First-principles data

At the r2SCAN+rVV10 level, In$_2$Ag$_2$GeSe$_6$ (No. 9) shows a V/N of 26.1 Å3/atom. Experimentally, it has a volume of 25.76 Å³/atom (diffraction).
According to r²SCAN, Be$_4$TeO$_7$ (No. 216) has a V/N of 9.1 Å3/atom. Experiment gives it a volume of 9.06 Å³/atom (diffraction).
According to HSE, SrGeF$_6$ (No. 148) has a V/N of 18.0 Å3/atom.
According to r2SCAN0, YLiF$_4$ (No. 88) has a V/N of 11.7 Å3/atom. As measured, it has a volume of 11.93 Å³/atom (diffraction).
According to GGA-PBE, YbKCl$_3$ (No. 62) has a V/N of 29.8 Å3/atom.
At the r²SCAN level, BaPt4Se6 (C2/m) (no spin) shows a V/N of 24.8 Å3/atom.
At the GGA-PBE level, Ag$_2$KPS$_4$ (No. 121) shows a V/N of 23.5 Å3/atom. When it is measured, the volume is 22.56 Å³/atom (diffraction).
At the r²SCAN level, LaCeAs (I4/mmm) shows a V/N of 27.2 Å3/atom.